Calculated properties

M'-YTaO4 (P2/c, no. 13), hafnium-for-tantalum substitution, substitution level 1/4 | GGA-PBE | a-axis length: 5.179 Å | b-axis lattice constant: 5.501 Å | unit cell dimension c: 5.346 Å | average distance from the dopant site to its 6 nearest neighbors: 2.109 Å | volume change per atom: 0.190 %
LiBeBO3 (P-1, no. 2) | GGA-PBEsol | a-axis length: 4.627 Å | b-axis lattice constant: 4.683 Å | unit cell dimension c: 5.840 Å | D_calc: 2.445 g cm⁻³ | average distance from each atom to its closest neighbor: 1.493 Å | minimum interatomic distance: 1.356 Å; vs expt.: a = 4.626, b = 4.686, c = 5.894 Å (293 K, X-ray diffraction, on the paper's own axes)
Pb2ZnO3 (P4mm, no. 99), aluminum-for-zinc substitution (site 1 of 2), substitution level 1/4 | rev-vdW-DF2 | a-axis length: 3.934 Å | unit cell dimension c: 13.78 Å | average distance from the dopant site to its 4 nearest neighbors: 1.868 Å | volume change per atom: -0.965 %
RuIn3 (P4_2/mnm, no. 136) | GGA-PBE | a-axis length: 7.078 Å | unit cell dimension c: 7.356 Å | D_calc: 8.030 g cm⁻³ | average distance from each atom to its closest neighbor: 2.692 Å | minimum interatomic distance: 2.677 Å; vs expt.: a = 6.995, c = 7.236 Å (powder X-ray diffraction)